Computed values

r2SCAN run on Pb3S2Se (100) surface [Immm, no. 71], 8.4 Å film finished: calculated minimum direct energy gap = 1.647 eV
HSE06 run on Pb6STe5 [P-3m1, no. 164] finished: calculated minimum direct energy gap = 1.051 eV
TASK run on PdS [P42/mmc, no. 131] (remark: doubtful: the gap is so narrow that the bands may be crossed or inverted) finished: calculated minimum direct energy gap = 0.074 eV [measured: PdS (P42/m): optical gap 1.6 eV (at an unstated temperature)]
PBEsol run on GeO2 (100) surface [Pnma, no. 62], 4.8 Å film finished: calculated minimum direct energy gap = 2.541 eV [measured: bulk GeO2 (rutile, P42/mnm): band gap 4.6 eV (single crystal, spectroscopic ellipsometry)]
HSE06 run on NbRbCl6 (11-20) surface [R-3m, no. 166], 14.4 Å film finished: calculated minimum direct energy gap = 3.278 eV
HSE06 run on SnCsS3 (110) surface [P-1, no. 2], 14.4 Å film finished: calculated minimum direct energy gap = 3.019 eV [measured: bulk SnCsS3 (triclinic, P-1): band gap 2.44 eV]
LDA run on InAgSeTe (11-20) surface [R3m, no. 160], 8.9 Å film finished: calculated minimum direct energy gap = 0.277 eV
PBEsol run on MoScO2 (11-20) surface [R-3m, no. 166], 6.0 Å film (remark: doubtful: the gap is so narrow that the bands may be crossed or inverted) finished: calculated minimum direct energy gap = 0.187 eV
PBEsol+D3 run on MgS2 (110) surface [Pa-3, no. 205], 8.6 Å film finished: calculated minimum direct energy gap = 1.940 eV
HSE06 run on ordered SnS0.2Se0.8 (110) surface [I4/mmm, no. 139], 11.8 Å film finished: calculated minimum direct energy gap = 1.062 eV
HSE06+D3(BJ) run on Sb6S4Se2Te3 [Cm, no. 8], freestanding sheet, 1 layer finished: calculated minimum direct energy gap = 1.179 eV, hole effective mass (harmonic mean over directions) = 0.347 mₑ
BLYP run on TlK2Br3 (100) surface [Immm, no. 71], 9.3 Å film finished: calculated minimum direct energy gap = 3.537 eV
rVV10 run on ordered MoS0.5Te1.5 [C2/m, no. 12] finished: calculated minimum direct energy gap = 0.901 eV
rev-vdW-DF2 run on Al2InAs3 (100) surface [Pmn21, no. 31], 6.2 Å film finished: calculated minimum direct energy gap = 0.760 eV
HSE06 run on CdZn3Te4 [R3m], (11-20) surface, 10.9 Å film finished: calculated minimum direct energy gap = 2.387 eV
LDA run on Al2In3AsSb4 (100) surface [C2, no. 5], 19.8 Å film finished: calculated minimum direct energy gap = 0.744 eV